Calculated properties

Within PBE, cubic Co3NiSi8 (Pm-3m) (under 12 GPa) is found to have a calculated band gap of 0.00 eV.
A nanosheet of GaIn3SSe3 (+1.2% in-plane biaxial strain) was studied in PBE, where its calculated band gap equals 1.66 eV.
Within RPBE, trigonal CGeSiSn (P3m1) is found to have a calculated band gap of 0.00 eV.
Within LDA, beta-bismuth(I) iodide (C2/m) is found to have a calculated band gap of 0.62 eV. Experimentally, it has a band gap of 0.14 eV (ARPES on cleaved).
Within HSE06@PBE, trigonal ordered ZnSe0.5Te0.5 (P3m1) (+1.5% (11-20) biaxial strain, out-of-plane dimension fixed) is found to have a calculated band gap of 1.07 eV. Experiment gives unstrained ZnSe0.5Te0.5 (alloy, F-43m) a band gap of 2.3 eV.
Within PBEsol+SOC, Sn2Ge3Si3 (Cm) (+1.6% uniaxial strain along [001]) is found to have a calculated band gap of 0.00 eV.
HfTaCSi (R3m) (on the lattice of HfWCSi) was studied in LDA, where its calculated band gap equals 0.00 eV.
A nanosheet of S4Se2Sn3 was studied in HSE06@PBE, where its calculated band gap equals 1.76 eV.
hexagonal AlN3Ta2 (P-6m2) (under 4 GPa) was studied in LDA, where its calculated band gap equals 0.00 eV.
orthorhombic AsGaIn3P3 (Pmm2) was studied in revTPSS, where its calculated band gap equals 0.59 eV.
Within HSE06, monoclinic Ge5SSe2Te2 (Cm) is found to have a calculated band gap of 0.54 eV.
cubic Br6OsRb2 (Fm-3m) was studied in HSEsol, where its calculated band gap equals 0.00 eV.
Within revTPSS, cubic O6SnSr2Ti (Fm-3m) ((001)-plane biaxial strain: +2%) is found to have a calculated band gap of 3.12 eV.
Within GFN1-xTB (tight binding), W4S5Se3 (P3m1) (-3% biaxial strain in the (0001) plane, other dimensions held) is found to have a calculated band gap of 0.75 eV.
Within PBE0@PBE, Sr2MgWO6 (I4/m) (-1.2% biaxial strain in the (001) plane) is found to have a calculated band gap of 5.49 eV. Measurements on unstrained Sr2MgWO6 (I4/m) find an optical gap of 3.6 eV (onset of absorption, approximate).
CrBN2 (P-6m2) was studied in rVV10, where its calculated band gap equals 0.00 eV.